| Crystal | Space group | System | experimental value | Theory | Remark | Result |
|---|---|---|---|---|---|---|
| Ca2Pd2Be | Immm, orthorhombic | - | - | DFT-r2SCAN | - | net magnetic moment μ 0.00 μ_B/atom |
| Li6Mg5In4Cl20 | C2/m | - | - | DFT-HSE06 | - | computed smallest direct band-gap energy E_g,dir 4.16 eV |
| PbCuScS3 | P21/m, monoclinic | - | - | DFT-HSE06 | - | computed smallest direct band-gap energy E_g,dir 1.98 eV |
| SbO(OH) | P21, monoclinic | - | - | DFT-HSE06 | - | computed E_gap 4.20 eV |
| Ba2SrUO6 | R-3 | gap: HSE06, wavelength: 589, thickness: 500 | - | DFT-PBEsol | - | computed Kane energy at the minimum direct band gap 0.00 eV |
| Hg3GeS2F6 | P-3m1 | - | - | r²SCAN+D4 | - | net magnetic moment μ 0.00 μ_B/atom |
| KRh2In4 | P4/mmm | - | - | DFT-PBE | - | net magnetic moment μ 0.00 μ_B/atom |
| TbH4 | I4/mmm, tetragonal | - | - | DFT-r2SCAN | 4f levels left out | computed E_gap 0.00 eV |
| NaCl-type scandium monoarsenide | - | - | - | DFT-PBEsol | - | D_calc 5.03 g cm⁻³; total density of states (TDOS) at E_F 0.14 per eV per atom |
| CsMgH3 | R-3m, rhombohedral | - | - | DFT-r2SCAN | - | D_calc 3.20 g cm⁻³; decomposition energy (negative if stable) -1 meV atom⁻¹; E_coh 2.21 eV per atom |
| O3-sodium titanium disulfide | R-3m, rhombohedral | - | - | DFT-PBE | - | largest atom-resolved magnetic moment 0.54 μ_B; magnetisation μ_0M 0.11 T; modulus of the electron spin polarization P(E_F) 24 %; magnetic energy difference ΔE = E_other − E_FM (lowest-energy other order) 1 meV per magnetic atom |
| AgBiS2 | Fd-3m | - | - | r²SCAN+D4 | - | electron density-of-states effective mass 1.11 m_0; smallest vertical gap to the next band up among states near the conduction band edge 0.09 eV; m*_e along the lightest axis 0.28 m_0; largest principal value of the conduction-band effective mass tensor 0.28 m_0; splitting between the lowest and next conduction bands at the conduction band minimum 0.24 eV; DOS effective mass m_d* for holes 2.66 m_0 |
| CdBeGeSe4 | I-4 | temperature: 300, carriers: holes, doping: 19 | - | strained cells' stresses (r²SCAN+rVV10) | - | longitudinal elastic modulus (AMSET input) 72 GPa |
| CaPdAs | P-62m, hexagonal | - | - | PET-OMAD | - | temperature derivative of pressure at constant volume and 300 K from a machine-learned interatomic potential 4.10 MPa/K |
| SrAs | P63/mmc | gap: own, wavelength: 589, thickness: 500 | - | DFT-r2SCAN | - | birefringence value (Δn) at λ = 589 nm 0.464 |
| NaTlBi2Se4 | R-3m, rhombohedral | - | - | DFT-r2SCAN | - | D_calc 6.99 g cm⁻³; decomposition energy (negative if stable) 1 meV atom⁻¹; E_coh 2.91 eV per atom |
| Pd3HgTl2 | P6/mmm, hexagonal | - | - | DFT-r2SCAN | - | net magnetic moment μ 0.00 μ_B/atom |
| MgMn2Bi2 | P-3m1, trigonal | - | - | DFT-r2SCAN | - | largest atom-resolved magnetic moment 4.32 μ_B; magnetisation μ_0M 0.00 T; magnetic energy difference ΔE = E_other − E_FM (lowest-energy other order) -194 meV per magnetic atom |
| CuNBr | P-3m1, trigonal | - | - | r²SCAN+D4 | - | ΔH_f -0.24 eV per atom |
| orthorhombic diantimony trisulfide | - | - | volume 24.16 Å³/atom (diffraction) | r²SCAN+rVV10 | - | atomic volume 24.7 A^3/atom |
| (116)-oriented PrPd5Cu2 surface | I4/mmm, tetragonal | - | - | DFT-PBEsol | - | workfunction 4.25 eV |
| ordered Sr0.5Ca0.5I0.5Br1.5 | P21, monoclinic | - | - | DFT-HSE06 | - | computed E_gap 4.87 eV |
| Li2Cd3PbBi4 | P4/mmm, tetragonal | - | - | DFT-r2SCAN | - | net magnetic moment μ 0.00 μ_B/atom |
| RaPb3 | P63/mmc | - | - | DFT-PBEsol | - | net magnetic moment μ 0.00 μ_B/atom |